rhombohedral HfNbFe₃Cu intermetallic (R3m, rhombohedral) / DFT (r2SCAN) / compression modulus 161 GPa
tetragonal Al₂AsCo₂GaMn₂Sr (P4mm, tetragonal) / DFT (r2SCAN) / compression modulus 72 GPa
monoclinic GaV₂O₄ (gallium vanadium oxide) (C2/c, monoclinic) / r²SCAN+U / compression modulus 192 GPa
Cr2O3 (P321) / r²SCAN+U / compression modulus 228 GPa; vs measured: Cr2O3 (corundum, R-3c): bulk modulus = 224 GPa
triclinic Mo₂AlGe₃ (molybdenum aluminum germanide) (P1, triclinic) / DFT (r2SCAN) / compression modulus 178 GPa
LiV2Co2Pd7 (P4/mmm) / DFT-PBEsol / compression modulus 185 GPa
triclinic CuV₃Se₆ (copper vanadium selenide) (P1̄, triclinic) / DFT (r2SCAN) / compression modulus 52 GPa
hexagonal Cu₄Fe₇In₁₂O₃₃Ti (P6̄, hexagonal) / r²SCAN+U / compression modulus 176 GPa
tetragonal WMoB (tungsten molybdenum boride) (P4/mbm, tetragonal) / DFT (r2SCAN) / compression modulus 324 GPa
trigonal Fe₂Co₃Si (iron cobalt silicide) (P3̄m1, trigonal) / DFT (r2SCAN) / compression modulus 213 GPa
rhombohedral Y₂Fe₁₄Co₃ intermetallic (R3̄m, rhombohedral) / DFT (r2SCAN) / compression modulus 147 GPa
tetragonal Mg₂O₇P₂ (P4₂/ncm, tetragonal) / r²SCAN+rVV10 / compression modulus 44 GPa
monoclinic Sm₂MgSnO₆ (samarium magnesium tin oxide) (P2₁/c, monoclinic) / DFT (r2SCAN) / compression modulus 161 GPa
delafossite CrCuO₂ / r²SCAN+U / compression modulus 170 GPa; vs measured: bulk modulus = 156 GPa (3-layer polytype, powder, synchrotron XRD in diamond anvil cell)
trigonal BaZnO₂ (barium zinc oxide) (P3₁21, trigonal) / DFT (r2SCAN) / compression modulus 93 GPa
trigonal ZrMnAs₂ (zirconium manganese arsenide) (P3̄m1, trigonal) / DFT (r2SCAN) / compression modulus 76 GPa
cubic CoPdCu₆ intermetallic (Fm3̄m, cubic) / DFT (r2SCAN) / compression modulus 165 GPa
Cr2NbN2 (P-3) / r²SCAN+rVV10 / compression modulus 162 GPa
tetragonal CaCuGeLiSe₄ (I4̄, tetragonal) / DFT (r2SCAN) / compression modulus 29 GPa
hexagonal Fe₃VS₄ (iron vanadium sulfide) (P6₃mc, hexagonal) / r²SCAN+rVV10 / compression modulus 93 GPa
orthorhombic ThZr₅Ni₂ intermetallic (Amm2, orthorhombic) / DFT-PBEsol / compression modulus 105 GPa
ReB2 (R-3m) / DFT (r2SCAN) / compression modulus 352 GPa; vs measured: ReB2 (hexagonal ReB2 type, P63/mmc): bulk modulus = 383 GPa (295 K, resonant ultrasound spectroscopy)
tetragonal MnAlOsO₆ (manganese aluminum osmium oxide) (P4̄2₁m, tetragonal) / DFT (r2SCAN) / compression modulus 246 GPa
triclinic Bi₃WO₇ (bismuth tungsten oxide) (P1, triclinic) / r²SCAN+U / compression modulus 100 GPa
tetragonal Bi₈Cs₄Mg₃Mn₄Sc (P4₂/mmc, tetragonal) / DFT (r2SCAN) / compression modulus 19 GPa
trigonal FeMoF₆ (iron molybdenum fluoride) (P3̄m1, trigonal) / r²SCAN+U / compression modulus 33 GPa
cubic FePd₆Ag intermetallic (Fm3̄m, cubic) / DFT (r2SCAN) / compression modulus 173 GPa
orthorhombic CuFeVO₅ (copper iron vanadium oxide) (Pnma, orthorhombic) / DFT (r2SCAN) / compression modulus 123 GPa
tetragonal Sc₅Ir₂Bi intermetallic (I4/mcm, tetragonal) / DFT (r2SCAN) / compression modulus 64 GPa
tetragonal CsFeTe₂ (cesium iron telluride) (I4̄m2, tetragonal) / r²SCAN+rVV10 / compression modulus 28 GPa
IrN2 (Pa-3) / DFT (r2SCAN) / compression modulus 329 GPa; vs measured: IrN2 (P21/c): bulk modulus = 428 GPa
NiP (Pbca) / DFT (r2SCAN) / compression modulus 163 GPa